Computed values

When rhombohedral Gd3ErTi4O14 (gadolinium erbium titanium oxide) [No. 166] is calculated with HSE06 (remark: 4f levels left out), the calculated band gap E_g is 4.4 eV. When rhombohedral Ca2MgSnTe4 (calcium magnesium tin telluride) [No. 166] is calculated with G0W0 with spin-orbit coupling, the calculated band gap E_g is 2.0 eV. We ran r²SCAN+rVV10 on tetragonal ordered Sn0.1Si0.9 [No. 82] and found that its calculated band gap E_g is 0.7 eV. When cubic Cs2Pr6MgBr20 (cesium praseodymium magnesium bromide) [No. 225] is calculated with HSE06 (remark: 4f levels left out), the calculated band gap E_g is 1.5 eV. We ran HSE06+D3 on monoclinic silicon ditelluride [No. 14] and found that its calculated band gap E_g is 1.0 eV. We ran r²SCANh on CuSb31O48 [P1] and found that its calculated band gap E_g is 1.3 eV. We ran HSE06 on tetragonal LiGdCl4 (lithium gadolinium chloride) [No. 88] and found that its calculated band gap E_g is 5.8 eV. We ran HSEsol on monoclinic AgAl31Sn16Te16 (silver aluminum tin telluride) [No. 3] and found that its calculated band gap E_g is 0.8 eV. When tetragonal SmPt2Ge2 (samarium platinum germanide) [No. 129] is calculated with r²SCAN (remark: 4f levels left out), the calculated band gap E_g is 0.0 eV. We ran r²SCAN on BeTiN2 [Pna21] and found that its calculated band gap E_g is 2.7 eV. When rhombohedral SrBiO3 (strontium bismuth oxide) [No. 148] is calculated with r²SCAN, the calculated band gap E_g is 0.8 eV. We ran HSE06 on Bi2W3O12 [Pca21] and found that its calculated band gap E_g is 3.5 eV. When Ti3Sb (A15, Pm-3n) is measured, the band gap is 0 eV (a metal, no gap). We ran r²SCAN on orthorhombic Ti3Sb (titanium antimonide) [No. 67] and found that its calculated band gap E_g is 0.0 eV. We ran r²SCANh on Cu2ZnSnS4 [I-42m] and found that its calculated band gap E_g is 1.1 eV. When monoclinic BiMg6RhSn10O30 [No. 8] is calculated with HSE06, the calculated band gap E_g is 1.8 eV. We ran HSE06 on monoclinic TiGe2O6 [No. 15] and found that its calculated band gap E_g is 5.2 eV. When Mg5Te4Se [R-3m] is calculated with HSE06+D3, the calculated band gap E_g is 1.1 eV. When orthorhombic NaMgCuSi (sodium magnesium copper silicide) [No. 31] is calculated with r²SCAN, the calculated band gap E_g is 0.0 eV. We ran HSE06 on triclinic SiBAsO6 [No. 1] and found that its calculated band gap E_g is 6.2 eV. We ran HSE06 on Rb2Zn2O3 [P21/m] and found that its calculated band gap E_g is 3.0 eV. When Hf3GeO8 [I-42m] is calculated with HSE06, the calculated band gap E_g is 6.1 eV. When cubic Ba2As7I [No. 198] is calculated with HSE06, the calculated band gap E_g is 2.3 eV. We ran HSE06 on EuTiO3 [I4/mcm] and found that its calculated band gap E_g is 0.5 eV. In experiments on HoNbO4 (C2/c), the band gap is 4.9 eV (monoclinic fergusonite, powder, 300 K, diffuse reflectance). When monoclinic fergusonite-type holmium niobate is calculated with GW (G0W0@r²SCAN) (remark: 4f levels left out), the calculated band gap E_g is 5.8 eV. We ran HSE06 on triclinic Bi7CuIn4Ta3ReO28 [No. 1] and found that its calculated band gap E_g is 1.6 eV. When monoclinic TlLa11Nb4O28 (thallium lanthanum niobium oxide) [No. 6] is calculated with HSE06, the calculated band gap E_g is 3.5 eV. We ran HSE06 on triclinic tin(IV) pyrophosphate [No. 2] and found that its calculated band gap E_g is 6.3 eV. When trigonal W4Sb3As3Te2Se6 [No. 143] is calculated with r²SCAN+rVV10, the calculated band gap E_g is 0.7 eV. When LiCd2Zn2AlS6 [P1] is calculated with HSE06, the calculated band gap E_g is 3.4 eV. When MgSe (zinc blende, F-43m) is measured, the band gap is 4.05 eV (300 K). We ran r²SCAN on tetragonal magnesium selenide [No. 136] and found that its calculated band gap E_g is 3.3 eV. We ran r²SCAN+rVV10 on orthorhombic Li2Ca2SiTe [No. 26] and found that its calculated band gap E_g is 0.2 eV. We ran G0W0 with spin-orbit coupling on monoclinic arsenic dioxide [No. 15] and found that its calculated band gap E_g is 4.2 eV.